formula; space group; functional; calculated minimum direct energy gap [eV]; expt.
KTaN2; P4/nmm; HSE06; 1.04; KTaN2 (Pbca): band gap 2.5 eV (powder, diffuse reflectance)